Simulation summary

| Crystal | Space group | Case | Theory | Remark | Mean atomic volume [Å³ per atom] | observed |
|---|---|---|---|---|---|---|
| Co2Al3 | P-3m1 | - | MACE-MPA-0 (machine-learned potential) | - | 13.7 | - |
| LuOPZn | R-3m | - | GGA-PBEsol | - | 15.4 | - |
| YScAg2 | Fm-3m | - | LDA | - | 20.4 | - |
| CN₃Ti₄ | Cmmm | - | vdW-DF3-opt2 | - | 9.6 | - |
| OsAgO4 | I-4 | - | r²SCAN | doubtful: it relaxed to a cell whose proportions differ from the given one's by over 8% | 17.1 | - |
| PdS₄Sn | C2/m | - | optB86b-vdW | - | 20.5 | - |
| alpha-dimagnesium tricarbide | - | - | GGA-PBEsol | - | 12.5 | - |
| ScInGa2N4 | P3m1 | at 1.5 GPa | PET-OMat-S (machine-learned potential) | - | 13.4 | - |
| AuKSe₂ | P4/mbm | -2% (100) biaxial strain | HISS | - | 27.6 | unstrained AuKSe2 (P4/mbm): volume 27.16 Å³/atom (diffraction) |
| PbO2 | I4/m | -1.5% uniaxial strain along [110] | GGA-PBEsol | - | 17.7 | unstrained PbO2 (P42/mnm): volume 13.87 Å³/atom (diffraction) |
| ordered Zn₀.₅Cd₀.₅S | I-42d | - | MACE-MPA-0 (machine-learned potential) | - | 23.0 | - |
| KLiMoO₄ | I-4 | - | r²SCAN | - | 18.8 | - |
| double perovskite GeLa₂MgO₆ | - | uniaxial [11-20] strain of +3% | HSE | - | 11.9 | - |
| HfCo2Au | P4/mmm | - | PET-OMat-S (machine-learned potential) | - | 14.4 | - |
| CuInS₂ | P3m1 | - | GGA-PBEsol | - | 18.9 | CuInS2 (I-42d): volume 21.20 Å³/atom (diffraction) |
| Sc2AlN3 | I4/mmm | - | GGA-PBEsol | - | 10.4 | - |
| aluminium nitride (AlN) | F-43m | +3% (001) biaxial strain | WC | - | 10.8 | unstrained AlN (P63mc): volume 10.43 Å³/atom (diffraction) |
| ordered Ga₀.₄Al₀.₆N | I4/mmm | at 8 GPa | PET-OMAD-S (machine-learned potential) | - | 8.5 | - |
| BaGaInMg₂ | Fmm2 | - | r²SCAN | - | 27.8 | - |
| ordered Zr₂Si₀.₅Ge₀.₅ | Imma | - | PET-OMat-S (machine-learned potential) | - | 20.0 | - |
| ZnAl2O4 spinel | Fd-3m | -1.5% uniaxial strain along [110] | r²SCAN | - | 9.3 | unstrained ZnAl2O4 (Fd-3m): volume 9.46 Å³/atom (diffraction) |
| ordered HfTe₀.₅Se₀.₅S₄ | P-1 | - | HSE06+D3(BJ) | - | 21.5 | - |
| tungsten digermanide (WGe₂) | I4/mmm | uniaxial [110] strain of +0.5% | optB88-vdW | - | 15.9 | - |
| Au₃Ta | P-6m2 | - | GGA-PBEsol | - | 17.2 | - |
| VMoN | P4/nmm | - | GGA-PBEsol | - | 10.8 | - |
| BInSb₂ | P-4m2 | - | PET-OMat-S (machine-learned potential) | - | 26.4 | - |
| MgSn₂ | C2/c | - | N12 | - | 24.0 | - |
| GaMgNi₂ | P6₃/mmc | - | r²SCAN+rVV10 | - | 13.6 | - |
| Se₂Te | R-3m | uniaxial [1-100] strain of +1% | rev-vdW-DF2 | - | 28.0 | - |
| NbWCuAl3 | R3m | - | r²SCAN | - | 14.4 | - |
| ordered K₀.₅Rb₁.₅PdH₂ | Amm2 | uniaxial [010] strain of -2.4% | GGA-PBEsol | - | 21.8 | - |
| CdSnTe₄Zn₂ | I-4 | uniaxial [001] strain of +0.75% | PBEsol+D3(BJ) | - | 33.2 | - |